DFT results

MoS$_{2}$, nanosheet, uniaxial strain of -1% parallel to the shortest primitive vector; DFT-LDA; calculated minimum vertical band gap: 1.718 eV
MoS$_{2}$Te$_{2}$W (P3m1), +1.6% uniaxial strain parallel to [1$\bar{1}$00]; DFT-LDA (remark: doubtful: the gap is so narrow that the bands may be crossed or inverted); calculated minimum vertical band gap: 1.192 eV
spinel N$_{4}$Sn$_{3}$, under an applied pressure of 12 GPa; GGA-PBEsol; calculated minimum vertical band gap: 1.087 eV; vs observed: N4Sn3 (γ, spinel, Fd-3m) at ambient pressure: band gap = 1.6 eV (direct, approximate)
4H-CSi, under biaxial strain of -1.5% in the (0001) plane; PBE+D3; calculated minimum vertical band gap: 3.371 eV; vs observed: unstrained CSi (3C, F-43m): smallest direct gap = 6.0 eV (298 K)
perovskite KMgF3 (Pm-3m); GW (G₀W₀@PBE); calculated minimum vertical band gap: 11.63 eV
CrMoO$_{6}$ (Amm2), under biaxial strain of -1.5% in the (001) plane; HSE; calculated minimum vertical band gap: 3.412 eV
CdSn3O4 (P4mm), on the lattice of MgSn3O4; HSE; calculated minimum vertical band gap: 1.718 eV
MgO (Fm-3m), +2.4% biaxial strain in the (001) plane, other dimensions held; GW (G₀W₀@PBE); calculated minimum vertical band gap: 6.624 eV; vs observed: unstrained MgO (Fm-3m): band gap = 7.8 eV